{"formula": "ordered Na0.5Li0.5AlTe2", "sg": "No. 82", "xc": "r²SCAN+D3(BJ)", "static relative permittivity": 7.6}
{"formula": "Mg2CdZnS4", "sg": "P-42m", "xc": "PBEsol+U", "static relative permittivity": 7.9}
{"formula": "O3SiZn", "sg": "No. 72", "xc": "PBEsol", "static relative permittivity": 5.7}
{"formula": "ordered Cs0.5K0.25Rb0.25CaSb", "sg": "No. 107", "case": "-1% [100] uniaxial strain", "xc": "PBEsol", "static relative permittivity": 12.2}
{"formula": "AsCl5Cs2", "sg": "No. 107", "xc": "r2SCAN", "static relative permittivity": 6.7}
{"formula": "H2RbSn", "sg": "No. 5", "case": "at the lattice parameters of RbGeH2", "xc": "r2SCAN", "static relative permittivity": 5.3}
{"formula": "CdBi2PbO6", "sg": "R3", "xc": "PBEsol", "static relative permittivity": 33.1}
{"formula": "AuBa2P", "sg": "No. 160", "xc": "PBEsol", "remark": "doubtful", "static relative permittivity": 17.5}
{"formula": "Mg5SSeTe3", "sg": "R3m", "case": "-0.8% uniaxial strain along [0001]", "xc": "r2SCAN", "static relative permittivity": 7.3}
{"formula": "cubic CaO3Si perovskite", "xc": "LDA", "static relative permittivity": 19.9, "observed": "CaO3Si (wollastonite, P-1): static permittivity 6.17 (293 K)"}
{"formula": "K2SnSe3", "sg": "P-1", "case": "-1.5% biaxial strain in the (001) plane", "xc": "PBEsol", "static relative permittivity": 8.9}
{"formula": "GaO4V", "sg": "No. 216", "xc": "PBEsol", "static relative permittivity": 4.9}
{"formula": "ordered In0.2Sc0.2Al0.6N", "sg": "No. 160", "case": "-2.4% [0001] uniaxial strain", "xc": "r2SCAN", "static relative permittivity": 9.9}
{"formula": "GaNbO4", "sg": "No. 12", "case": "-0.75% (001) biaxial strain", "xc": "PBEsol", "static relative permittivity": 15.1}
{"formula": "La2Y2O4TeSe", "sg": "Amm2", "case": "-1% biaxial strain in the (001) plane", "xc": "r2SCAN", "static relative permittivity": 24.0}
{"formula": "KRb3Cl4F4", "sg": "Amm2", "xc": "PBEsol", "static relative permittivity": 8.6}
{"formula": "K4AuCl3", "sg": "Pm-3m", "xc": "LDA", "static relative permittivity": 5.3}
{"formula": "O3SnSr", "sg": "No. 74", "xc": "PBEsol", "static relative permittivity": 19.5, "observed": "O3SnSr (perovskite, Pnma): static permittivity 18 (ceramic, 293 K, at 1 MHz)"}
{"formula": "O4SbTa", "sg": "No. 36", "xc": "PBEsol", "static relative permittivity": 35.9}
{"formula": "NbO3Rb", "sg": "No. 160", "xc": "r2SCAN", "static relative permittivity": 19.7, "observed": "NbO3Rb (Amm2): static permittivity 76 (powder, 200 K, dielectric measurement)"}
{"formula": "Ba2Zn2OSe2F2", "sg": "I4/mmm", "xc": "r2SCAN", "static relative permittivity": 23.7}
{"formula": "CsO", "sg": "No. 64", "xc": "PBEsol", "static relative permittivity": 9.4}
{"formula": "ordered Ga0.8Al0.2P", "sg": "No. 82", "xc": "PBEsol", "static relative permittivity": 12.2}
{"formula": "SrAlInSnO6", "sg": "R3", "case": "-2% biaxial strain in the (11-20) plane", "xc": "r2SCAN", "static relative permittivity": 8.9}
{"formula": "antifluorite Li2Te", "sg": "Fm-3m", "xc": "PBEsol", "static relative permittivity": 8.3}
{"formula": "Au2MgSe2SiTe2", "sg": "No. 5", "xc": "PBEsol", "static relative permittivity": 14.3}
{"formula": "Y2OS2", "sg": "Ibam", "xc": "r2SCAN", "static relative permittivity": 17.7}
{"formula": "Mg3Zn2S3Se2", "sg": "R3m", "case": "-2.25% uniaxial strain along [1-100]", "xc": "PBEsol", "static relative permittivity": 8.0}
{"formula": "HP-Bi2O3", "sg": "No. 159", "case": "+1.6% (10-10) biaxial strain", "xc": "PBEsol", "static relative permittivity": 43.6, "observed": "unstrained Bi2O3 (P21/c): static permittivity 40"}
{"formula": "ordered BaHf0.5Zr0.5N2", "sg": "No. 82", "xc": "PBEsol", "static relative permittivity": 16.7}
{"formula": "KMg4SbBi2", "sg": "P4/mmm", "xc": "r2SCAN", "remark": "doubtful", "static relative permittivity": 16.9}
{"formula": "Ca2F8Sn", "sg": "No. 12", "case": "+0.75% shear, axes [010] and [001]", "xc": "PBEsol", "static relative permittivity": 8.0}